We ran DFT-PBEsol on CeRu2Si2 [I4/mmm, #139] and found that its average volume per atom is 17 A^3/atom. In experiments on it, the volume is 17.15 Å³/atom (diffraction).

We ran strained cells' stresses (r2SCAN) on SrGa2As2 [P2/m] (temperature: 300, bands: hse06, carriers: electrons, doping: 18) and found that its longitudinal elastic stiffness given to AMSET is 111 GPa.

We ran DFT-r2SCAN on Cs3SCl [Pnma, #62] and found that its average volume per atom is 43 A^3/atom.

When CuIn3P2Te2 [P-4m2, #115] is calculated with DFT-r2SCAN, the r2SCAN phonon thermal conductivity in the a direction at 300 K from Boltzmann transport theory is 12.98 W/m-K, the component of the lattice thermal conductivity tensor along b at 300 K (DFT-r2SCAN, BTE) is 12.98 W/m-K, the κL along c at 300 K (r2SCAN-BTE) is 7.83 W/m-K, the phonon mean free path at which the normalized cumulative κL reaches 0.5 (BTE with r2SCAN, T = 300 K) is 113.6 nm, the directionally averaged lattice thermal conductivity κl at 300 K for a monoisotopic composition (Peierls–Boltzmann equation, r2SCAN) is 11.43 W/m-K and the relative weight of four-phonon processes in the scattering of heat-conducting phonons at 300 K (r2SCAN Boltzmann transport) is 18.5 %.

We ran r2SCANh on Ho3GaO6 [Cmc2_1, #36] and found that its high-frequency dielectric constant ε∞ is 3.72, its frequency of the lowest Γ-point optical mode is 77 1/cm and its highest zone-centre vibrational frequency including the LO shift is 704 1/cm.

We ran DFT-r2SCAN on rubidium tellurite (Rb2TeO3) [P-3, #147] and found that its shear modulus of elasticity is 11 GPa and its Young's modulus E is 29 GPa.

When SrZn2O3 [Cmc2_1, #36] is calculated with PBE0, the static relative permittivity is 9.

When a (20-1) slab of Mg8In [C2/m, #12] is calculated with DFT-r2SCAN, the surface formation energy is 0.6 J/m².

When Cs2NaMoBr6 [Fm-3m, #225] is calculated with an independent-particle absorption spectrum (r2SCAN+U+rVV10), the theoretical maximum solar cell efficiency for a film 30 nm thick is 0.1 %.

We ran DFT-r2SCAN on Ti4Zn2O [C2/m, #12] and found that its density ρ is 5.67 g/cc, its energy above the lowest-energy combination of other phases is 41 meV/atom, its energy of cohesion is 4.46 eV per atom and its D(EF) is 0.74 per eV per atom.

We ran DFT-r2SCAN on a (111) slab of Ta2Ga [I4/mcm, #140] and found that its workfunction is 4.3 eV.

We ran HSE06 with spin-orbit coupling where it matters, averaged at 300 K, over all directions on hafnon (hafnium(IV) silicate) (carriers: holes) and found that its HSE06 mean hole effective mass mh* is 2.34 m_e.